{"compound": "delta3-MoN", "system": "-2.4% (0001) biaxial strain", "method": "SevenNet-l3i5 (machine-learned potential)", "V/N [Å³ per atom]": 9.9, "measured": "unstrained MoN (P63mc): volume 10.01 Å³/atom (diffraction)"}
{"compound": "LaGdO₃ (lanthanum gadolinium oxide)", "space_group": "P3m1", "system": "+1% (0001) biaxial strain", "method": "PBE", "V/N [Å³ per atom]": 15.7}